DFT results

formula; space group; case; functional; remark; result; observed
Cu3Te2; P4mm; -; r²SCAN+rVV10; -; "D_calc 7.70 g/cm^3; energy relative to competing phases 26 meV/atom; cohesive energy Ec 3.52 eV/atom; density of states at the Fermi energy 0.34 per eV per atom"; -
Al3ZnLa2; R-3m, No. 166; -; r²SCAN+rVV10; -; average volume per atom 21.7 A^3/atom; -
Na5MgSnSb; Pmmn; -; r²SCAN+rVV10; -; net magnetization 0.00 Bohr magnetons per atom; -
TcW4Ti2; I4/mmm, No. 139; pair: Ti W; a learned potential; -; "energy change ΔE for the most favourable interchange of two atoms with a machine-learned force field -0.14 eV; energy above this structure of the most favorable alternative small-cell ordering from a machine-learned interatomic potential -7 meV/atom"; -
GeSi; P63mc, No. 186; -; HSE06; -; formation energy per atom 0.02 eV/atom; -
TlZr5Sb2; I4/mcm, No. 140; -; r²SCAN+rVV10; -; "D_calc 8.44 g/cm^3; energy relative to competing phases -9 meV/atom; cohesive energy Ec 5.37 eV/atom; density of states at the Fermi energy 0.55 per eV per atom"; -
rock-salt CsF; Fm-3m; -; HSE06; -; calculated band-gap energy 7.26 eV; band gap 9.8 eV (single crystal, direct)
Hf2PtSe4S2; C2/m, No. 12; -; r²SCAN+D4; -; net magnetization 0.00 Bohr magnetons per atom; -
SnNbTa; Cmcm, No. 63; element: Sn; r²SCAN, harmonic; -; "r2SCAN frequency of the lowest optical mode at Γ (negative values denote imaginary frequencies) 91 cm-1; ω_max(Γ) (r2SCAN, no LO-TO splitting) 215 cm-1; lowest r2SCAN phonon frequency at zone-boundary points q = G/2 (negative if imaginary) 64 cm-1; phonon ω_min (r2SCAN, negative if imaginary, else 0) 0 cm-1; ω_max (r2SCAN) 222 cm-1; average phonon frequency (r2SCAN) 151 cm-1"; -
thallium antimonide; Fm-3m, No. 225; -; PBE; -; average volume per atom 31.0 A^3/atom; TlSb (Pm-3m): volume 28.76 Å³/atom (diffraction)
KLiTe; P4/nmm; -; r²SCAN+rVV10; -; formation energy per atom -1.26 eV/atom; -
BiPbTh2; R-3m, No. 166; -; r2SCAN; -; "D_calc 10.69 g/cm^3; cohesive energy Ec 4.88 eV/atom; density of states at the Fermi energy 0.542 per eV per atom"; -
KPt4P2; Cmmm; -; r2SCAN; -; calculated band-gap energy 0.00 eV; -
Tl5Ca3Sb; P63/mcm, No. 193; -; r2SCAN; -; average volume per atom 29.8 A^3/atom; -
Ga2PbO4; Ama2, No. 40; -; HSE06; -; formation energy per atom -1.72 eV/atom; -
CdHgMg; I4mm, No. 107; -; r²SCAN, from the optical spectrum; -; Drude plasma energy ħω_p 8.33 eV; -
antifluorite Rb2O; Fm-3m; -; r²SCAN+rVV10; -; "D_calc 4.13 g/cm^3; energy relative to competing phases -151 meV/atom; cohesive energy Ec 2.61 eV/atom"; density 4 g/cm³ (cubic, 298 K), cohesive energy 2.569 eV per atom (cubic, 0 K)
Lu4YNiCu2; P4/mmm; -; r2SCAN; the magnetic order is undecided; net magnetization 0.08 Bohr magnetons per atom; -
Cs2BiAuBr6; Fm-3m; -; r²SCAN+rVV10; -; "hole effective mass in the heaviest direction 0.30 m₀; VB1–VB2 splitting at the VBM 0.61 eV; smallest vertical gap to the next band up among states near the conduction band edge 2.90 eV; minimum VB1–VB2 splitting over states near the VBM 0.51 eV; largest effective mass of either carrier type along any direction 0.30 m₀; DOS effective mass (electron or hole, whichever is larger) 0.84 m₀"; -
NbK3Se4; Pnma, No. 62; -; HSE06; -; calculated minimum vertical gap between the valence and conduction bands 2.66 eV; -
CClF3; Cmc21; -; rev-vdW-DF2; -; calculated band-gap energy 6.70 eV; -
stannous sulfide; Pmn21, No. 31; -; r²SCAN+rVV10; -; average volume per atom 26.6 A^3/atom; SnS (Pnma): volume 24.54 Å³/atom (diffraction)
lithium calcium orthosilicate; Pc, No. 7; -; PBEsol; -; calculated band-gap energy 4.54 eV; -
GaBaH5; F-43m, No. 216; -; r2SCAN; -; "D_calc 4.11 g/cm^3; energy relative to competing phases 15 meV/atom; cohesive energy Ec 2.69 eV/atom"; -